compound; space group; case; lab value; functional; remark; result
trigonal HfNb3Al2C2; P3m1; -; -; PBE; -; mean density of states in a window of roughly ±0.4 eV centred on E_F 0.353 states/eV per atom
CoNiAl2; P4/mmm; -; -; PBE; -; mean density of states in a window of roughly ±0.4 eV centred on E_F 0.551 states/eV per atom
CdZnS2; P-4m2; neutral S vacancy, 32-atom cell; -; r2SCAN; -; "mean outward relaxation of the nearest neighbours around the defect -0.125 Å; greatest distance moved by any host atom 0.657 Å"
monoclinic LiMg2Sn; Cm; (010) slab, 5.0 Å slab; -; PBEsol; -; mean density of states in a window of roughly ±0.2 eV centred on E_F 0.488 states/eV per atom
orthorhombic SrPb2BaHF7; Amm2; -; -; PBEsol; -; "calculated density 6.201 g cm⁻³; average nearest-neighbor distance 2.460 Å; length of lattice vector a 4.231 Å; lattice parameter b 8.286 Å; lattice parameter c 11.82 Å; average distance from Sr to its 8 nearest neighbors 2.520 Å"
H2CuSO5; P-1; -; -; LDA+U; -; magnetization M 0.11 μB per atom
BSb; F-43m; (110) surface, 7.5 Å film; -; PBEsol; doubtful: it includes the strain energy of another functional's geometry; surface formation energy 1.36 J/m²
scheelite-type PbWO4; I41/a; (001) surface, 6.0 Å film; -; rev-vdW-DF2; -; electron affinity 3.95 eV
orthorhombic PbSe; Cmcm; two-dimensional structure, 4-layer-thick film; -; optB88-vdW; doubtful; m_e* 0.13 m_e
monoclinic Al4N3F3; C2; -; -; PBEsol; doubtful: it includes the strain energy of another functional's geometry; formation energy -2.01 eV atom⁻¹
nantokite (CuCl); -; (110) slab, 9.6 Å slab; -; LDA; doubtful: the cells may differ in a second way, such as a distortion that only some of them made, so their differences needn't come from the stated change; electron affinity 4.49 eV
rhombohedral LiSn2As2; R-3m; (11-20) slab, 4.0 Å slab; -; r2SCAN; -; calculated bandgap energy 0.00 eV
marcasite FeTe2; Pnnm; (001) slab, 9.7 Å slab; -; PBEsol; doubtful: it includes the strain energy of another functional's geometry; surface formation energy 1.16 J/m²
orthorhombic NbW2Mo3; Amm2; -; -; PBE; -; volume 16.2 Å^3/atom
rhombohedral TiHfCN; R3m; Mo atom occupying a Hf lattice site, 1 of 7 replaced; -; r2SCAN; -; mean density of states in a window of roughly ±0.4 eV centred on E_F 0.246 states/eV per atom
tetragonal Cu3SbSe4; I-42m; neutral Cu on the Sb site, 32-atom supercell, elemental reference states; -; LDA; doubtful: it includes the strain energy of another functional's geometry; defect formation enthalpy ΔH_f 0.62 eV
bct In; -; (001) slab, 6.7 Å slab; bulk In (I4/mmm): band gap = 0 eV (a metal, no gap); WC; -; calculated bandgap energy 0.00 eV
Li2CuAuO2; Fmmm; -; -; PBEsol; doubtful; harmonic mean of the directional hole effective masses 5.385 m_e
rhombohedral ZnSiAsBi; R3m; (11-20) slab, 6.2 Å slab; -; vdW-DF-C09; -; electron work function 4.72 eV
α-quartz-type GaAsO4; -; -; -; MACE-MPA-0 (machine-learned potential); -; frequency of the highest optical mode at Γ in the computed cell 904.2 1/cm
tetragonal Nb2TaCN2; I4mm; (110) slab, 6.6 Å slab; -; PBEsol; -; electron work function 3.37 eV
hexagonal ZrSSe; P6_3mc; -; -; PBE+D3(BJ); -; volume 22.8 Å^3/atom
monoclinic ZrTi2N3; C2/m; Hf atom occupying a Zr lattice site, 1 of 5 replaced; -; PET-OMAD-S (machine-learned potential); -; energy of substitution -0.13 eV
hexagonal MoSe2; P6_3/mmc; Bi atom occupying a Mo lattice site, -3% biaxial strain in the (0001) plane, 1/8 doping; -; LDA+U; doubtful: the moment doesn't fit the electron count, so bands are partly filled on this k-mesh; "net spin magnetic moment per cell 0.565 μB; largest atomic spin magnetic moment 0.063 μB"
rhombohedral In3GaAlAs5; R3m; -; -; PBEsol; without LO-TO splitting; ω_max(Γ) 354 1/cm
orthorhombic CrGeTe2; Pnnm; (001) slab, 6.1 Å slab; -; PBEsol; -; magnetization M 1.01 μB per atom
cubic Li3VS4; P-43m; -; -; BLYP; -; harmonic mean of the directional hole effective masses 2.055 m_e
WMoTe4; P-3m1; neutral Mo interstitial, 36-atom cell; -; rev-vdW-DF2; -; greatest distance moved by any host atom 2.102 Å
rhombohedral NaInS2; R-3m; -; -; r2SCAN+D4; -; "VRH shear modulus G 34.35 GPa; aggregate Young's modulus Y (VRH) 85.24 GPa; elastic stiffness coefficient c11 117.3 GPa; elastic stiffness coefficient c12 39.66 GPa; elastic stiffness coefficient c13 27.30 GPa; elastic stiffness coefficient c33 81.44 GPa"
zinc-blende GaP; F-43m; (110) surface, 3.8 Å film; ionisation energy = 6.01 eV ((110) face); PBE+SOC; -; ionization energy 5.59 eV
orthorhombic ordered Si0.5Ge0.5; Pmma; -; Si0.5Ge0.5 (alloy, amorphous): optical gap = 1.43 eV (film, hydrogenated a-Si,Ge:H, about 50 at.% Ge, magnetron sputtered, Tauc plot); r2SCAN; -; "calculated widest band gap in the vicinity of the Fermi level 0.552 eV; calculated HOMO-LUMO energy gap ΔE_HL 0.552 eV"
trigonal Sn2GeSeTe2; P3m1; (11-20) slab, 6.4 Å slab; -; revPBE; -; ionization energy 4.34 eV